Computed values

Compound	Space group	Case	Theory	Remark	Result	measured
AgCuInGaSe<sub>4</sub>	I-4	Zn-on-In substitution, 1 in 4	LDA	doubtful: it includes the strain energy of another functional's geometry	energy of substitution 0.23 eV	-
hafnium titanium vanadium selenide HfTiV<sub>2</sub>Se<sub>8</sub>	C2/m	two-dimensional structure, 2 layers	r2SCAN+D3(BJ)	-	cleaving energy 0.43 J m⁻²	-
intermetallic WRu<sub>2</sub>Ni<sub>2</sub>	Fmm2	-	MACE-MPA-0 (machine-learned potential)	-	modulus of rigidity (Hill average) 97.33 GPa; isotropic Young's modulus in the Voigt–Reuss–Hill (VRH) scheme 259.4 GPa; elastic modulus C<sub>11</sub> 391.7 GPa; elastic modulus C<sub>12</sub> 175.1 GPa; elastic modulus C<sub>13</sub> 218.6 GPa; elastic modulus C<sub>33</sub> 317.5 GPa	-
Rh3Sn4	-	(100) film, about 12 Å thick, with Ni for the outermost Rh	WC	-	calculated band gap 0.00 eV	-
Nb<sub>5</sub>AsTe<sub>2</sub>	Cm	close pair	vdW-DF	-	mean density of states in a window of roughly ±0.4 eV centred on E<sub>F</sub> 0.761 states/eV per atom	-
strontium titanium niobium oxide SrTi<sub>2</sub>Nb<sub>2</sub>O<sub>6</sub>	P4/mmm	neutral O vacancy (4-fold site), 33-atom cell, from the pure elements	SevenNet-0 (machine-learned potential)	-	formation energy E<sub>f</sub> 5.51 eV	-
yttrium niobium oxide Y<sub>3</sub>NbO<sub>7</sub>	C222<sub>1</sub>	-	OFR2	-	atomic volume 13.1 Å3/atom	-
Au3Sb2	R-3m	(11-20) surface, 7.9 Å film	HSE06	doubtful: it includes the strain energy of another functional's geometry	surface energy per unit area 0.62 J m⁻²	-
intermetallic PtPd<sub>3</sub>Bi<sub>8</sub>	R-3	(0001) slab, 11.7 Å film	PBEsol	-	work function Φ 3.90 eV	-
TlSe-type InGaSe<sub>2</sub>	I4/mcm	-	r²SCAN	-	cell parameter a 8.230 Å; lattice parameter c 6.096 Å	a = 8.051, c = 6.317 Å (X-ray diffraction)
rubidium platinum arsenide Rb<sub>4</sub>PtAs<sub>2</sub>	R-3m	(11-20) slab, 8.7 Å film	MS-B86bl	doubtful: it includes the strain energy of another functional's geometry	surface energy per unit area 0.23 J m⁻²	-
cobalt oxide CoO	P6<sub>3</sub>mc	(10-10) slab, 7.0 Å film	PBEsol+SOC	not the ground state	surface energy per unit area 0.49 J m⁻²	-
Na3Mn2SbO6	C2/m	-	HSEsol	-	calculated widest band gap in the vicinity of the Fermi level 2.646 eV; calculated ε(lowest unoccupied) − ε(highest occupied) 2.646 eV; maximum atom-resolved spin moment 4.429 μB	-
Ba5O4	I4/m	(101) surface, 9.3 Å film	HSE06	doubtful: the smearing may have much effect on the result	calculated band gap 0.00 eV	-
La<sub>6</sub>NSe<sub>3</sub>S<sub>2</sub>	C2/m	(0 1 0) slab, 18.4 Å film	PBEsol	-	surface energy per unit area 0.95 J m⁻²	-
akimotoite (MgSiO<sub>3</sub>)	R-3	W-on-Mg substitution, 1 in 14	r²SCAN	-	cell parameter a 4.733 Å; lattice parameter c 13.72 Å; mean dopant–neighbour distance over the 6 closest atoms 2.152 Å; relative change in volume per atom 1.246 %	-
intermetallic Sr<sub>4</sub>RhAg	C2/c	(0 1 0) slab, 14.4 Å film	optB88-vdW	-	mean density of states in a window of roughly ±0.2 eV centred on E<sub>F</sub> 0.592 states/eV per atom	-
hafnium silicide HfSi<sub>2</sub>	C2/c	-	r2SCAN+D3(BJ)-ATM+SOC	-	mean density of states in a window of roughly ±0.4 eV centred on E<sub>F</sub> 0.243 states/eV per atom	-
ZnSiO<sub>3</sub> ilmenite	-	Ge-on-Si substitution, 25% Ge	PBEsol+D3	-	calculated widest band gap in the vicinity of the Fermi level 3.520 eV; calculated ε(lowest unoccupied) − ε(highest occupied) 3.520 eV	-
hafnium bismuth antimonide Hf<sub>4</sub>Bi<sub>5</sub>Sb<sub>3</sub>	Fmm2	-	OFR2	-	mixing enthalpy with respect to P4/nmm HfSb<sub>2</sub> and P4/nmm HfBi<sub>2</sub> 2.660 meV atom⁻¹	-
intermetallic Ag<sub>3</sub>In	P6<sub>3</sub>/mmc	Zn-on-In substitution, 1 in 6	r2SCAN+SOC	-	mean density of states in a window of roughly ±0.4 eV centred on E<sub>F</sub> 0.300 states/eV per atom	-
Cu<sub>2</sub>BSe<sub>3</sub>	Cmc2<sub>1</sub>	-	PBEsol	-	atomic volume 17.7 Å3/atom	-
intermetallic Au<sub>7</sub>Zn<sub>2</sub>Ga<sub>2</sub>	Imm2	(0 1 0) slab, 6.2 Å film	PBEsol	-	surface energy per unit area 0.75 J m⁻²	-
Ga2SeS	Pmn21	As substituting for Se (site 1 of 2), 1 in 8	rVV10	doubtful	total magnetization of the cell 0.212 μB; maximum atom-resolved spin moment 0.033 μB	-